monoclinic Sr4SiI4 (P21/m, No. 11) by r²SCAN+rVV10 => heat of formation -1.45 eV atom⁻¹
rhombohedral AlBe2F7 (R-3, No. 148) by r2SCAN meta-GGA => ion-clamped dielectric constant (r²SCAN) 1.72
Sr4N2IBr (R-3m) by GW (G0W0@HSE06) => calculated band gap 3.42 eV
tetragonal Nb2AuCs2Cl5 (I4/mmm, No. 139) by r²SCAN+rVV10 => magnetic moment per atom 0.00 Bohr magnetons per atom
orthorhombic HgAgSCl (Pbam, No. 55) by HSE06 hybrid DFT => calculated minimum direct energy gap 2.30 eV
hexagonal Zn3PdRhBa (P-6m2, No. 187) by r2SCAN meta-GGA => heat of formation -0.45 eV atom⁻¹
hexagonal Bi2SrO6 (P63/mcm, No. 193) by an optimally tuned hybrid (PBE-based) => tuned fraction of short-range exact exchange 20.4 %, spread Ω of the Wannier function used in the optimal tuning 0.93 Å²
Tl2SrCl4 (P4/mmm) by r²SCAN+rVV10 => heat of formation -1.88 eV atom⁻¹
tetragonal Ga4PtIrLi (P4/mmm, No. 123) by r2SCAN meta-GGA => volume per atom 15.3 Å³ per atom
monoclinic BiAg3I6 (C2, No. 5) by r²SCAN+rVV10 => calculated density 6.03 g/cm^3, E_compound − E_competing phases 15 meV per atom, cohesive energy 2.43 eV atom⁻¹
La3SmAl2 (P21/m) by the Hubbard-I limit (on PBEsol, with multiplets scaled to measurement) => energy of the unoccupied 4f level above the Fermi level 0.61 eV, lanthanide valence in the Hubbard-I approximation 3
Eu2BeH6 (C2) by r2SCAN meta-GGA => magnetic moment per atom 1.56 Bohr magnetons per atom
triclinic As2Cl3F3 (P1, No. 1) by r²SCAN+rVV10 => magnetic moment per atom 0.00 Bohr magnetons per atom
tetragonal ZnTi2B2 (P4/mbm, No. 127) by r2SCAN meta-GGA => bulk modulus K 191 GPa
Mn2Ni2Cu (I4mm) by r2SCAN meta-GGA => bulk modulus K 160 GPa
triclinic Mo3MnK4O12 (P-1, No. 2) by r²SCAN+U => heat of formation -2.17 eV atom⁻¹